monoclinic SiGe (Cm), +3% [100] uniaxial strain by PET-OMat-S (machine-learned potential) -> energy relative to the unstrained structure 9.021 meV atom⁻¹, uniaxial stress (+ tensile, − compressive) 4.015 GPa
hexagonal Y4P2O3 (P-6m2) by SevenNet-0+D3(BJ) (machine-learned potential) -> elastic constant C11 156.4 GPa, elastic constant C12 79.68 GPa, elastic constant C13 75.63 GPa, elastic constant C33 181.4 GPa, elastic constant C44 -12.62 GPa
monoclinic CsK2V8O17 (Cm) by PBE+U -> computed band gap on the k-point mesh, which may exceed the true gap (0 if below 0.1 eV) 0.78 eV
orthorhombic GaBNAs (Pmn21) by HSE06 hybrid DFT -> computed VBM–CBM gap 1.10 eV
orthorhombic NaLiFe2F6 (Amm2), spins antiparallel between neighbouring (100) planes by r2SCAN meta-GGA (remark: doubtful: it includes the strain energy of another functional's geometry) -> total energy with respect to the ferromagnetically initialised solution -12.41 meV per Fe atom
orthorhombic TiMo (Cmmm), -0.5% [010] uniaxial strain by EAM (force field) (remark: doubtful: it relaxed to a cell whose proportions differ from the given one's by over 8%) -> energy relative to the unstrained structure 0.286 meV atom⁻¹, uniaxial stress (+ tensile, − compressive) -1.107 GPa
SiSn (Cm), +0.75% biaxial strain in the (001) plane by DFT (PBEsol) -> electronic DOS in a window of about ±0.2 eV centered on the Fermi energy 0.074 states/eV per atom, energy relative to the unstrained structure 1.047 meV atom⁻¹, average in-plane stress (σ_xx + σ_yy)/2 (tensile > 0) 0.844 GPa
AlBN2 (P-6m2) by rSCAN -> computed smallest direct gap 2.904 eV
gamma-TiCu (P4/nmm), under biaxial strain of +2.25% in the (001) plane by DFT (PBEsol) -> volume 14.2 Å^3/atom; vs observed: unstrained TiCu (P4/nmm): volume = 14.22 Å³/atom (diffraction)
Cd4ZnSeS4 (Cm), +2.4% uniaxial strain along [010] by Stillinger-Weber (force field) -> energy relative to the unstrained structure 4.275 meV atom⁻¹, uniaxial stress (+ tensile, − compressive) 2.350 GPa
rhombohedral cadmium metastannate by DFT (PBEsol) (remark: doubtful) -> directionally averaged hole effective mass (harmonic mean) 2.568 m0
wurtzite cadmium(II) telluride (P63mc) by r2SCAN+D3(BJ) -> volume 34.7 Å^3/atom; vs observed: CdTe (F-43m): volume = 34.01 Å³/atom (diffraction)
BAlP2 (P-4m2) by HSE06 hybrid DFT -> computed smallest direct gap 1.550 eV
orthorhombic ScPb2TaO6 (Pmm2), +1% [001] uniaxial strain by DFT (PBE) -> maximum first-shell bond length around scandium 2.317 Å, ⟨ε_⊥⟩ -0.240 %
monoclinic Mg3N2O8 (P21/c), uniaxially strained by +2% along [001], zero transverse strain by PBE+D3 -> CBM effective mass 0.49 m0
trigonal Al2PAs (P3m1) by HSE06@PBE -> computed smallest direct gap 2.773 eV
L12 PdCu3 (Pm-3m), under biaxial strain of +1% in the (001) plane by DFT-LDA (remark: doubtful) -> avg. Fermi velocity v_F 7.069 10⁵ m/s
tetragonal germanium oxide (I-4m2), under biaxial strain of -1% in the (100) plane by HSE06@PBE -> computed smallest direct gap 5.218 eV; vs observed: unstrained GeO2 (rutile, P42/mnm): band gap = 4.68 eV
tetragonal InAlSb2 (P-4m2), -1% [100] uniaxial strain by GW (G0W0 from LDA) -> computed smallest direct gap 0.945 eV
trigonal Si3Ge5 (P3m1) by DFT (PBEsol) -> computed smallest direct gap 0.286 eV
Co3Au (Pm-3m), +4.5% uniaxial strain along [111], other dimensions held by DFT (PBEsol) -> mean NN distance 2.579 Å, d_min(Co–first shell) 2.579 Å, maximum first-shell bond length around cobalt 2.657 Å
Pb4GeSe3Te2 (Cm), on the lattice of Pb4SnSe3Te2 by r2SCAN meta-GGA -> directionally averaged hole effective mass (harmonic mean) 0.226 m0
AlTaO4 (I41md) by HSE06@PBE -> computed VBM–CBM gap 4.57 eV
orthorhombic MoReS2Te2 (Imm2), under biaxial strain of +2% in the (010) plane by r2SCAN meta-GGA -> maximum first-shell bond length around rhenium 2.351 Å, lattice strain perpendicular to the (010) planes -1.834 %
SnHf2N4 (Imma), on the lattice of SnGe2N4 by PBE0@PBE -> computed smallest direct gap 3.864 eV
ZrS2 (P21/c), +2.4% biaxial strain in the (001) plane by DFT-LDA -> directionally averaged hole effective mass (harmonic mean) 0.440 m0
AuBr (P42/ncm), +2% uniaxial strain along [100] by PBE+D3(BJ) -> energy relative to the unstrained structure 0.412 meV atom⁻¹, uniaxial stress (+ tensile, − compressive) 0.252 GPa
monoclinic MgGeTe3 (Pm), under biaxial strain of -2.4% in the (001) plane by rev-vdW-DF2 -> a-axis length 9.763 Å, cell length b 4.223 Å, unit cell dimension c 14.17 Å, mass density 5.454 g/cc, mean NN distance 2.825 Å, d_min(Te–first shell) 2.787 Å
trigonal Al3NAsSb (P3m1) by DFT (PBEsol) (remark: doubtful: the cell is unstable against strain in DFT) -> elastic constant C44 22.19 GPa, Poisson's ratio (Voigt–Reuss–Hill average) 0.353, Vickers hardness (empirical model) 3.304 GPa, aggregate compressional wave velocity V_P 4.867 km/s, transverse wave speed c_T in a polycrystalline solid 2.318 km/s, θ_D from elastic constants 286.8 K
ZrSn2Se6, freestanding sheet by PET-OMat-S (machine-learned potential) -> heat of formation -0.65 eV atom⁻¹
trigonal ZrV5CN5 (P3m1) by DFT (PBEsol) -> heat of formation -1.13 eV atom⁻¹
PtCdPb (P-43m) by RPBE -> computed VBM–CBM gap 0.00 eV